First-principles data

Compound & Symmetry & Case & expt. & Theory & Remark & Result \\
\hline
ZnN$_{6}$ & P2$_{1}$/c, No. 14 & -1.5% uniaxial strain parallel to [010] & - & rVV10 & - & lowest zone-center optical phonon frequency (negative if imaginary) 32.64 cm⁻¹ \\
ZnSc$_{2}$SeTe$_{3}$ & P1, No. 1 & - & - & PBEsol & - & lowest zone-center optical phonon frequency (negative if imaginary) 38.22 cm⁻¹; one-third of the trace of the high-frequency dielectric tensor 8.106; orientationally averaged refractive index in the long-wavelength limit 2.847 \\
Sn$_{5}$SeTe$_{4}$ & R$\bar{3}$m, No. 166 & at the lattice parameters of Pb$_{5}$SeTe$_{4}$ & - & r2SCAN & - & mean nearest-neighbour (NN) spacing 3.217 Å; average distance from the Sn site to its 6 nearest neighbors 3.232 Å \\
HfCuGa$_{2}$ & P4/mmm, No. 123 & - & - & HSE06 & - & bulk modulus B$_{0}$ 120 GPa \\
Ti8Mo2NiPt & I4/mmm & - & - & LDA & - & D(E) averaged from about 0.4 eV below to about 0.4 eV above E$_{F}$ 1.331 states/eV per atom \\
Cs$_{2}$BaCaZnSe$_{4}$ & Cm, No. 8 & +2% isotropic strain within the (010) plane & - & DD-r²SCANH & - & theoretical direct band gap 3.437 eV \\
YAuAgMg & F-43m & - & - & r2SCAN & doubtful: two programs disagree under PBEsol & electron-phonon resistivity at 300 K 22 μΩ-cm \\
SO$_{2}$ & P1, No. 1 & at a pressure of 2 GPa & SO2 (Aea2) at ambient pressure: volume 18.45 Å³/atom (143 K, diffraction) & r²SCAN+D3(BJ) & - & cell volume per atom 15 Å³ per atom \\
rhombohedral Sb & R$\bar{3}$m, No. 166 & - & - & PBEsol & - & lowest zone-center optical phonon frequency (negative if imaginary) 92.50 cm⁻¹ \\
BiSbTi4O11 & Cm & - & - & r2SCAN & - & cell volume per atom 12 Å³ per atom \\
Ti$_{2}$FeIr$_{2}$PdAl$_{2}$ & P$\bar{4}$m2, No. 115 & -2% isotropic strain within the (001) plane & - & PBEsol & - & lowest zone-center optical phonon frequency (negative if imaginary) 99.67 cm⁻¹ \\
B$_{2}$PAs & I$\bar{4}$2d, No. 122 & -3% uniaxial strain parallel to [110] & - & r2SCAN & doubtful & static relative permittivity 9 \\
Li$_{2}$PbTe$_{3}$ & Imm2, No. 44 & - & - & r2SCAN & - & density ρ 4.964 g cm⁻³; mean nearest-neighbour (NN) spacing 2.758 Å; lattice parameter along the a axis 4.604 Å; b-axis lattice constant 13.71 Å; cell parameter along the c axis 6.402 Å; average distance from the Li site to its 4 nearest neighbors 2.759 Å \\
HfZrN$_{2}$O & I4mm, No. 107 & +1% uniaxial strain parallel to [110] & - & PBEsol & - & strain-induced change in total energy 1.211 meV per atom; uniaxial stress (+ tensile, − compressive) 2.283 GPa \\
CaEuSn$_{4}$ & P2/m, No. 10 & - & - & PBEsol+SOC & - & D(E) averaged from about 0.4 eV below to about 0.4 eV above E$_{F}$ 0.736 states/eV per atom; maximum local spin moment 6.571 Bohr magnetons; highest atom-resolved orbital moment m$_{L}$ in absolute value 0.214 Bohr magnetons; E$_{mix}$ (ref. CaSn$_{2}$ and EuSn$_{2}$, both P$\bar{3}$m1) 4.712 meV per atom \\
body-centered cubic Nb & - & -1.5% uniaxial strain parallel to [001] & unstrained Nb (Im-3m): plasma energy 7.21 eV (from infrared Drude fit, optical), plasma energy 7.91 eV (from infrared Drude fit, optical), product of resistivity and mean free path 3.72 10⁻¹⁶ Ω m² (the material constant of Mayadas et al.) & BLYP & - & D(E) averaged from about 0.2 eV below to about 0.2 eV above E$_{F}$ 1.682 states/eV per atom; average v$_{F}$ 5.130 10⁵ m/s; direction-averaged Drude plasma frequency 8.885 eV; unscreened plasma energy in the basal plane 8.838 eV; free-carrier plasma energy in the c direction 8.979 eV; orientationally averaged ρλ figure of merit 3.992 10⁻¹⁶ Ω m² \\
BiSbTe$_{3}$ & P2/m, No. 10 & - & - & rVV10 & - & lowest zone-center optical phonon frequency (negative if imaginary) 33.85 cm⁻¹ \\
BaSr$_{2}$ZrAl$_{2}$O$_{9}$ & P$\bar{3}$m1, No. 164 & - & - & PET-OMat-S (machine-learned potential) & - & lowest zone-center optical phonon frequency (negative if imaginary) 98.08 cm⁻¹ \\
Ti2TaAl5 & Pmmm & - & - & r2SCAN & - & D(E) averaged from about 0.2 eV below to about 0.2 eV above E$_{F}$ 0.369 states/eV per atom \\
Ag$_{2}$SnTeO$_{6}$ & R3, No. 146 & - & - & HSE06 & - & theoretical direct band gap 1.933 eV \\
Ni3N & P-6m2 & - & Ni3N (P6322): band gap 0 eV (metallic, no gap) & r2SCAN & - & theoretical E$_{gap}$ 0.0 eV \\
Ga2Se2Te & I41md & -4.5% biaxial strain in the (110) plane & - & PBEsol & - & lowest zone-center optical phonon frequency (negative if imaginary) 38.33 cm⁻¹ \\
MgNbI$_{4}$ & R$\bar{3}$m, No. 166 & - & - & r²SCAN+D3(BJ) & without LO-TO splitting & highest optical phonon frequency at Γ 310 cm⁻¹ \\
RbY$_{2}$InS$_{4}$ & P$\bar{6}$m2, No. 187 & -1% isotropic strain within the (11$\bar{2}$0) plane & - & optB88-vdW & - & strain-induced change in total energy 1.662 meV per atom; average in-plane stress (tensile positive) -0.941 GPa \\
AgCNS & Pnnm & - & AgCNS (C2/c): formation enthalpy 0.228 eV/atom (298 K) & HSE06 & - & E$_{form}$ 0.2 eV atom⁻¹ \\
AgZr$_{2}$Sn & I4/mmm, No. 139 & - & - & LDA & - & D(E) averaged from about 0.2 eV below to about 0.2 eV above E$_{F}$ 0.794 states/eV per atom; average v$_{F}$ 3.881 10⁵ m/s \\
Al$_{3}$AsSb$_{2}$ & P3m1, No. 156 & -0.8% isotropic strain within the (0001) plane & - & r2SCAN & - & lowest zone-center optical phonon frequency (negative if imaginary) 50.21 cm⁻¹; lattice thermal conductivity at 300 K, averaged over x, y and z 39.90 W/m-K; 300 K lattice thermal conductivity (LTC) transverse to the c axis 42.53 W/m-K; κ$_{L}$ along the c axis at 300 K 34.65 W/m-K; mean κ$_{lat}$ of the monoisotopic crystal at T = 300 K 40.87 W/m-K \\
MgHfPtZn & F$\bar{4}$3m, No. 216 & at a pressure of 10 GPa & - & HSE06 & - & lowest zone-center optical phonon frequency (negative if imaginary) 112.8 cm⁻¹ \\
Ta2WVC4 & Cmmm & - & - & HSE06 & - & theoretical E$_{gap}$ 0.0 eV \\
Sc$_{4}$TiVPd$_{6}$ & C2/m, No. 12 & - & - & PBEsol & - & net magnetization 0.2 μ_B/atom \\
HfSn$_{2}$S$_{6}$ & R$\bar{3}$, No. 148 & at a pressure of 1 GPa & - & rVV10 & without LO-TO splitting & highest optical phonon frequency at Γ 317 cm⁻¹ \\
BaRhGa & P4/nmm, No. 129 & at the lattice parameters of SrRhGa & - & PBEsol+SOC & - & D(E) averaged from about 0.2 eV below to about 0.2 eV above E$_{F}$ 0.481 states/eV per atom \\